Computed values

compound	space group	method	remark	result	lab value
CoPt3	Pm-3m	revPBE+D3	-	a 3.826 Å	a = 3.831 Å (Cu3Au (L1_2) type, ordered at 700 C)
tetragonal B4 La1	No. 127	BLYP	-	a 7.377 Å; c lattice constant 4.233 Å	a = 7.32, c = 4.181 Å (tetragonal)
FeB-type HfSi	-	rVV10	-	a 6.928 Å; unit-cell parameter b 3.798 Å; c lattice constant 5.267 Å	a = 6.889, b = 3.772, c = 5.223 Å (diffraction, on the paper's own axes)
Co3Sn2S2	R-3m	PBE0	-	a 5.451 Å; c lattice constant 13.305 Å	a = 5.37, c = 13.193 Å (295 K, powder neutron diffraction)
monoclinic Cu1 P2	No. 14	r2SCAN0	-	a 5.783 Å; unit-cell parameter b 4.795 Å; c lattice constant 7.515 Å; β 112.47 deg	a = 5.8, b = 4.806, c = 7.526 Å (X-ray diffraction, on the paper's own axes)
bixbyite-type Tl2O3	-	revPBE	-	a 10.848 Å	a = 10.543 Å (avicennite, diffraction)
antifluorite K2Se	-	SCAN	-	a 7.646 Å	a = 7.68 Å (fluorite, X-ray diffraction)
Ti2Ag	I4/mmm	OFR2	-	a 2.921 Å; c lattice constant 11.776 Å	a = 2.95 Å (MoSi2 type (C11b))
Ni3S2	R32	optB86b-vdW	-	a 5.697 Å; c lattice constant 7.052 Å	a = 5.746, c = 7.134 Å (heazelwoodite, rhombohedral)
tetragonal F1 Hg1	No. 139	HSEsol	-	a 3.667 Å; c lattice constant 10.861 Å	a = 3.67, c = 10.9 Å (D3_1 type)
defect chalcopyrite CdGa2S4	-	r2SCAN+D4	-	a 5.562 Å; c lattice constant 10.150 Å	a = 5.577, c = 10.08 Å (thiogallate)
Ni3Sn-type LaAl3	P63/mmc	DFT (PBE)	-	a 6.689 Å; c lattice constant 4.623 Å	a = 6.662, c = 4.609 Å (powder, X-ray diffraction)
Cs2Hg3S4	Ibam	r2SCAN+D3	-	a 6.274 Å; unit-cell parameter b 11.653 Å; c lattice constant 14.419 Å	a = 6.278, b = 11.601, c = 14.431 Å (293 K, diffraction, on the paper's own axes)
AlB2-type MnB2	-	HSEsol	-	a 3.012 Å; c lattice constant 3.066 Å	a = 3.009, c = 3.039 Å
tetragonal Ag2 K1 S4 Sb1	No. 121	BLYP	it relaxed far from the starting structure	a 6.808 Å; c lattice constant 10.028 Å	a = 6.886, c = 8.438 Å (diffraction)
goslarite (ZnSO4·7H2O)	-	RPBE	-	a 6.963 Å; unit-cell parameter b 12.212 Å; c lattice constant 12.780 Å	-
dimorphite (As4S3)	No. 62	LAK	-	a 9.378 Å; unit-cell parameter b 8.367 Å; c lattice constant 10.551 Å	a = 9.12, b = 7.99, c = 10.1 Å (diffraction, on the paper's own axes)
cubic Ru2 Si1 Ti1	No. 225	optB88-vdW	-	a 6.000 Å	a = 5.96 Å (L2_1, powder, XRD Rietveld refinement)
orthorhombic Cs1 Gd1 Hg1 Se3	No. 63	optB86b-vdW	-	a 4.279 Å; unit-cell parameter b 15.808 Å; c lattice constant 11.082 Å	a = 4.276, b = 15.877, c = 11.114 Å (153 K, diffraction, on the paper's own axes)
wurtzite-stannite Cu2CdSiS4	-	DFT (PBEsol)	-	a 7.546 Å; unit-cell parameter b 6.392 Å; c lattice constant 6.193 Å	a = 7.6, b = 6.48, c = 6.25 Å (diffraction, on the paper's own axes)
monoclinic As1 Cs3 Nb2 Se11	No. 9	DFT (LDA)	-	a 14.822 Å; unit-cell parameter b 13.483 Å; c lattice constant 9.899 Å; β 98.10 deg	-
Zr2Ga	I4/mcm	DFT (PBEsol)	-	a 6.620 Å; c lattice constant 5.397 Å	a = 6.712, c = 5.443 Å (CuAl2 type)
CsCl-type CsAu	No. 221	LAK	-	a 4.384 Å	a = 4.258 Å (single crystal, single-crystal structure refinement)
wurtzite-derived BeSiN2	-	BEEF-vdW	-	a 4.998 Å; unit-cell parameter b 5.777 Å; c lattice constant 4.703 Å	a = 4.977, b = 5.747, c = 4.674 Å (diffraction, on the paper's own axes)